DFT results

Q: What does DFT (PBEsol) give for Mn₂Pd₃Al (space group P4mm) (FM)?
A: The volume per atom is 14.3 Å³ per atom.

Task: estimate the HSE06+D3 result for C₁₆H₈Br₂P₂O₂ (space group P2₁/c) (remark: doubtful: the cells may differ in a second way, such as a distortion that only some of them made, so their differences needn't come from the stated change).
Answer: volume per atom 12.0 Å³ per atom

Task: estimate the PET-OMat-S (machine-learned potential) result for FeCo4Pt (space group P6/mmm).
Answer: volume per atom 12.0 Å³ per atom

Q: What does HSE06 hybrid DFT give for CuAgPO3 (space group Pc)?
A: The volume per atom is 16.3 Å³ per atom.

Task: estimate the PBE0 result for AgLiCdSiSe₄ (space group I4̄).
Answer: volume per atom 24.8 Å³ per atom

Q: What does rev-vdW-DF2 give for Hf₃S₃Se₂Te (space group Cm)?
A: The volume per atom is 24.3 Å³ per atom.

Task: estimate the DFT (PBEsol) result for Pt₅Au₃ (space group R3̄m).
Answer: volume per atom 15.7 Å³ per atom

Task: estimate the r2SCAN meta-GGA result for hcp Fe (ε_[11̄00] = +2%, uniaxial).
Answer: volume per atom 10.0 Å³ per atom
In the lab, unstrained Fe (Im-3m) shows a volume of 11.78 Å³/atom (298 K, diffraction).

Task: estimate the DFT (PBEsol) result for WMoIr2Ru4 (space group Amm2).
Answer: volume per atom 13.9 Å³ per atom

Task: estimate the r2SCAN meta-GGA result for Sn₄GeTe₅ (space group I4/mmm).
Answer: volume per atom 31.2 Å³ per atom

Q: What does DFT (PBEsol) give for FePt4Zn (space group P4/mmm)?
A: The volume per atom is 14.1 Å³ per atom.

Task: estimate the r2SCAN meta-GGA result for HfW4Si3C8 (space group P3m1) (+3% biaxial strain in the (0001) plane).
Answer: volume per atom 12.7 Å³ per atom

Q: What does r2SCAN meta-GGA give for Pd₄HgO₈ (space group R3̄m)?
A: The volume per atom is 14.6 Å³ per atom.

Task: estimate the BEEF-vdW result for LaYIr₂Zn (space group Pmmn) (at 1.5 GPa).
Answer: volume per atom 21.3 Å³ per atom

Q: What does r2SCAN meta-GGA give for MnNb₄ (space group C2/m)?
A: The volume per atom is 16.5 Å³ per atom.

Q: What does DFT (PBEsol) give for Au₂CdSnS₄ (space group Pmn2₁)?
A: The volume per atom is 23.6 Å³ per atom.

Q: What does MACE-MPA-0 (machine-learned potential) give for Ba₃Ni (space group Cmmm)?
A: The volume per atom is 50.1 Å³ per atom.

Task: estimate the DFT-LDA result for monoclinic In₂Ge₂O₇.
Answer: volume per atom 12.6 Å³ per atom
In experiments on In2Ge2O7 (C2/m), the volume is 12.54 Å³/atom (diffraction).

Task: estimate the HSE06 hybrid DFT result for MgCd4S3Te2 (space group R3m) (-3% uniaxial strain along [0001]).
Answer: volume per atom 28.5 Å³ per atom

Task: estimate the r2SCAN meta-GGA result for Sn₆Ge₇Pb₃ (space group Pm).
Answer: volume per atom 30.8 Å³ per atom

Task: estimate the MACE-MPA-0 (machine-learned potential) result for ZnSnBi2 (space group Pmmn).
Answer: volume per atom 28.2 Å³ per atom

Q: What does rVV10 give for HfNbSe₄ (space group P3̄m1)?
A: The volume per atom is 24.2 Å³ per atom.

Q: What does DFT (PBEsol) give for Zr₂WSi₂ (space group P4/mbm)?
A: The volume per atom is 16.7 Å³ per atom.

Q: What does DFT (PBEsol) give for Pb₄GeSe₂Te₃ (space group I4mm)?
A: The volume per atom is 30.1 Å³ per atom.

Q: What does DFT (PBEsol) give for NaAlSiO₄ (space group I4̄) (I4̄ ordered phase, 100% dissimilar pairs)?
A: The volume per atom is 13.5 Å³ per atom.
Experimentally, NaAlSiO4 (P32) has a volume of 13.44 Å³/atom (300 K, diffraction).

Task: estimate the GFN1-xTB (tight binding) result for anti-rutile Ti₂N.
Answer: volume per atom 12.3 Å³ per atom
When it is measured, the volume is 12.37 Å³/atom (diffraction).

Q: What does r2SCAN meta-GGA give for La₂Rh₂SiGeN₂ (space group Imma)?
A: The volume per atom is 16.9 Å³ per atom.

Task: estimate the HSE06 hybrid DFT result for Ni3CuAl2 (space group P3m1) (+1.2% biaxial strain in the (11-20) plane).
Answer: volume per atom 12.2 Å³ per atom

Q: What does DFT (PBEsol) give for YMnC2 (space group Cmcm) (spins up-down-up-down)?
A: The volume per atom is 11.6 Å³ per atom.

Q: What does r2SCAN meta-GGA give for YSi₂ (space group P6/mmm)?
A: The volume per atom is 19.1 Å³ per atom.
Experimentally, YSi2 (P6/mmm) has a volume of 17.71 Å³/atom (diffraction).

Task: estimate the r2SCAN meta-GGA result for Ta₃Ru₄Zn (space group R3̄m).
Answer: volume per atom 15.1 Å³ per atom

Task: estimate the vdW-DF2 result for KNbO3 (space group Amm2) (at 7.5 GPa).
Answer: volume per atom 13.2 Å³ per atom
As measured, KNbO3 (Amm2) at ambient pressure has a volume of 12.94 Å³/atom (diffraction).